First-principles data

| Compound | Space group | Functional | B0 [GPa] | experiment |
|---|---|---|---|---|
| Pd5Zn2Si | Pbam | PBEsol | 182 | - |
| stannite Cu2S4SnZn | - | vdW-DF-cx | 76 | Cu2S4SnZn (ordered kesterite, I-4): bulk modulus 74 GPa (300 K, high-pressure powder XRD) |